rhombohedral ordered Sr0.5Ca0.5Se0.5Te0.5 [R3m, #160] was studied in DFT-PBEsol, where its cell volume per atom equals 30 A^3/atom.

tetragonal ordered Cd0.5Zn0.5SnSb2 [I-4, #82] (at 4.5 gigapascals) was studied in GAM, where its cell volume per atom equals 33 A^3/atom.

Within DFT-PBEsol, TiAu2 [P2/m] is found to have a cell volume per atom of 17 A^3/atom. Measurements on TiAu2 (I4/mmm) find a volume of 16.74 Å³/atom (diffraction).

Within hybrid DFT (HSE06), tetragonal TiIrNiZn [I-4m2, #119] is found to have a cell volume per atom of 13 A^3/atom.